We ran rev-vdW-DF2 on Hf2VSe4Te2 (C2/m) and found that its volume per atom is 25.0 Å3/atom. When WC (P4/nmm, no. 129) is calculated with MACE-MPA-0 (machine-learned potential), the volume per atom is 10.4 Å3/atom. In experiments on WC (P-6m2), the volume is 10.38 Å³/atom (300 K, diffraction). When Sr6AlInO2 (Fm-3m, no. 225) (+0.75% biaxial strain in the (001) plane) is calculated with r2SCAN, the volume per atom is 28.1 Å3/atom. We ran r2SCAN on YAlO2S (P4mm, no. 99) (-1.2% biaxial strain in the (001) plane) and found that its volume per atom is 14.3 Å3/atom. We ran revTPSS on SrIn4Ge3 (P4/mmm, no. 123) and found that its volume per atom is 24.8 Å3/atom. When Ba3CaAg4Se2Te2F4 (I4mm) is calculated with r2SCAN, the volume per atom is 22.9 Å3/atom. When Pb5S2SeTe2 (I4mm, no. 107) (at 1.5 GPa) is calculated with PET-MAD-S 1.6 (machine-learned potential), the volume per atom is 30.0 Å3/atom. We ran PBEsol on ordered Ru3Al2.5Ga1.5 (Pm, no. 6) and found that its volume per atom is 14.6 Å3/atom. When Pb5Sn2Se7 (Immm, no. 71) (Immm order with 43% unlike pairs) is calculated with PBEsol, the volume per atom is 27.8 Å3/atom. When antiperovskite Ca3SnO (Pm-3m) (-1.5% biaxial strain in the (110) plane) is calculated with SevenNet-l3i5 (machine-learned potential), the volume per atom is 22.4 Å3/atom. Experiment gives unstrained Ca3SnO (Pm-3m) a volume of 22.59 Å³/atom (diffraction). We ran MACE-MPA-0 (machine-learned potential) on Cr2AlC (R3m, no. 160) and found that its volume per atom is 11.1 Å3/atom. When Cu3SbSe4 (I-42m) (-1% uniaxial strain along [001]) is calculated with r2SCAN, the volume per atom is 22.6 Å3/atom. As measured, unstrained Cu3SbSe4 (I-42m) has a volume of 22.59 Å³/atom (diffraction). We ran HSE06+D3 on CS2 (P42/mnm, no. 136) and found that its volume per atom is 31.0 Å3/atom. We ran rVV10 on C6H6BrN (P21/m, no. 11) (at 6 GPa) and found that its volume per atom is 8.7 Å3/atom. In the lab, C6H6BrN (P21/m) at ambient pressure shows a volume of 11.43 Å³/atom (120 K, diffraction). We ran r2SCAN on In5CuSe6S2 (R3m, no. 160) and found that its volume per atom is 24.6 Å3/atom. We ran GFN1-xTB (tight binding) on CoNb6 (I4/mmm, no. 139) and found that its volume per atom is 17.2 Å3/atom. We ran WC on SnMg5Se4Te2 (P3m1, no. 156) and found that its volume per atom is 30.5 Å3/atom. When V2Cr2C3 (C2/m, no. 12) is calculated with r2SCAN, the volume per atom is 9.7 Å3/atom. When Sr2NiAu (P63/mmc) is calculated with r2SCAN+rVV10, the volume per atom is 31.8 Å3/atom. When PbGeSi4N8 (I-4, no. 82) is calculated with vdW-DF-cx, the volume per atom is 11.2 Å3/atom. When YPd6Sb (P4/mmm, no. 123) (-1.2% uniaxial strain along [001]) is calculated with r2SCAN, the volume per atom is 16.7 Å3/atom. When Ru7Pt (Fmm2, no. 42) is calculated with PET-MAD-S 1.6 (machine-learned potential), the volume per atom is 13.7 Å3/atom. We ran PBEsol on NiAg8In5 (Amm2, no. 38) (-1.5% biaxial strain in the (001) plane) and found that its volume per atom is 17.8 Å3/atom. We ran r2SCAN on Ge2Si7C3 (Cm, no. 8) and found that its volume per atom is 15.1 Å3/atom.